Q: What does PET-OMat-S (machine-learned potential) give for RuCuBi2O6 (space group R3) (at 4 GPa) (remark: not the ground state)?
A: The mean atomic volume is 12.5 Å³ per atom.

Q: What does r2SCAN+rVV10 give for Pt2SSe2Te (space group P3m1)?
A: The mean atomic volume is 21.5 Å³ per atom.

Q: What does rev-vdW-DF2 give for tetragonal YGeS (space group #129)?
A: The mean atomic volume is 21.0 Å³ per atom.

Task: estimate the DFT-PBEsol result for tetragonal LiN₃ (space group #140).
Answer: mean atomic volume 10.3 Å³ per atom

Task: estimate the vdW-DF result for TaNi (space group P4/nmm).
Answer: mean atomic volume 14.9 Å³ per atom

Q: What does DFT-HSE06 give for rhombohedral Cs₂Rb₂BeAs₂ (space group #166)?
A: The mean atomic volume is 41.5 Å³ per atom.

Task: estimate the r2SCAN+rVV10 result for orthorhombic La₂IrNi₂ (space group #71).
Answer: mean atomic volume 19.4 Å³ per atom

Q: What does DFT-r2SCAN give for orthorhombic V₆Mo₃MnCr₂ (space group #65) (uniaxial [010] strain of +2.4%)?
A: The mean atomic volume is 13.2 Å³ per atom.

Task: estimate the DFT-r2SCAN result for stannite Cu₂MnSnSe₄ (+2% biaxial strain parallel to (001)).
Answer: mean atomic volume 24.0 Å³ per atom

Task: estimate the DFT-PBEsol result for tetragonal AgAlSiSe₄ (space group #82) (uniaxial [001] strain of -2%).
Answer: mean atomic volume 23.6 Å³ per atom

Q: What does DFT-PBEsol give for monoclinic TaNbAsP (space group #7) (+1% biaxial strain parallel to (010))?
A: The mean atomic volume is 16.6 Å³ per atom.

Q: What does DFT (LDA) give for monoclinic Ba₂ZnO₂Cl₂ (space group #12)?
A: The mean atomic volume is 21.0 Å³ per atom.

Task: estimate the DFT-HSE06 result for tetragonal BSi₂As (space group #122) (-1.5% biaxial strain parallel to (001)).
Answer: mean atomic volume 15.8 Å³ per atom

Task: estimate the PET-OMat-S (machine-learned potential) result for orthorhombic Ti₂VSi₃ (space group #38).
Answer: mean atomic volume 14.1 Å³ per atom

Q: What does Stillinger-Weber (force field) give for Cd3Zn2Se2Te3 (space group R3m)?
A: The mean atomic volume is 29.2 Å³ per atom.

Task: estimate the r2SCAN-L result for tetragonal TaNbRh₄Al₆ (space group #139).
Answer: mean atomic volume 14.4 Å³ per atom

Task: estimate the DFT-HSE06 result for tetragonal Sc₂PdRh (space group #123).
Answer: mean atomic volume 17.2 Å³ per atom

Q: What does DFT-PBEsol give for tetragonal Cu₂ZnBr₄ (space group #111)?
A: The mean atomic volume is 24.3 Å³ per atom.

Task: estimate the DFT-r2SCAN result for rhombohedral Mo₃Co₃Al₂ (space group #155).
Answer: mean atomic volume 13.2 Å³ per atom

Task: estimate the MACE-MPA-0 (machine-learned potential) result for rhombohedral Al₂PSb (space group #160) (uniaxial [0001] strain of +1.5%).
Answer: mean atomic volume 25.0 Å³ per atom

Q: What does r2SCAN+SOC give for trigonal TiNb₂Si₂C₅ (space group #156)?
A: The mean atomic volume is 12.4 Å³ per atom.

Task: estimate the MS-B86bl result for anatase-type ZrO₂ (space group #141) (+1.2% biaxial strain parallel to (110)).
Answer: mean atomic volume 14.7 Å³ per atom
In experiments on unstrained ZrO2 (P21/c), the volume is 11.72 Å³/atom (diffraction).

Task: estimate the r2SCAN+SOC result for tetragonal CuTi₂Sb₃ (space group #115).
Answer: mean atomic volume 19.7 Å³ per atom
When CuTi2Sb3 (P-4m2) is measured, the volume is 22.18 Å³/atom (diffraction).

Task: estimate the DFT-r2SCAN result for tetragonal Cu₂Co₂PtNi (space group #123).
Answer: mean atomic volume 11.9 Å³ per atom